First-principles data

Compound	Symmetry	Method	Volume [Å³ per atom]	experiment
ZnO	Pnma	HSE06 hybrid DFT	12.3	ZnO (P63mc): volume 11.90 Å³/atom (293 K, diffraction)
Sc4Ag2CuAl	R-3m	r2SCAN meta-GGA	19.2	-
Ir4Ni	I4/m	PET-OMat-S (machine-learned potential)	13.9	-
Ta6FeRu	C2/m	DFT (PBEsol)	16.1	-
CuAu-I-type NiMn	-	PET-OMat-S (machine-learned potential)	12.4	volume 11.89 Å³/atom (diffraction)
LaPd3RhHg	R3m	r2SCAN meta-GGA	18.5	-
CoPtSn8	C222	DFT (PBEsol)	22.4	-
Sn3S2Se4	C2/m	r²SCAN+D3(BJ)	25.3	-
BaPbCa2SbBiS	I4mm	r2SCAN meta-GGA	34.5	-
Ag4Hg2Sn2SOTe6	Cm	DFT (PBEsol)	29.5	-
TiNiGe2	P4/nmm	r²SCAN+rVV10	14.3	-
ordered Hf2Mo0.5W0.5Pb	P4/mmm	r2SCAN meta-GGA	20.3	-
TiRhSi	Pnma	vdW-DF-cx	14.2	-
ordered Cd0.8Mg0.2Se0.2Te0.8	P1	PET-OMat-S+D3(BJ) (machine-learned potential)	33.0	-
WPt2Al4	C2/m	r2SCAN meta-GGA	15.6	-
palmierite-type Sr3V2O8	-	PET-OMAD-S (machine-learned potential)	13.8	volume 14.10 Å³/atom (diffraction)
MgScCu2Ga2	P-3m1	r2SCAN meta-GGA	16.0	-
Cs4Ba2Cl4IBr3	Amm2	MACE-MPA-0 (machine-learned potential)	48.5	-
LaTaO4	C2/c	vdW-DF-cx	13.7	LaTaO4 (Cmc21): volume 13.70 Å³/atom (diffraction)
ordered Cd0.25Hg0.75Te	I-42m	DFT (PBEsol)	34.5	-
CsRbMgI4	I4mm	PET-OMAD-S (machine-learned potential)	43.4	-
ZrSe	Cmcm	SevenNet-0 (machine-learned potential)	20.5	-
TlCdAsBr6	P312	r2SCAN meta-GGA	34.5	-
ScHI2	R3m	rVV10	24.1	-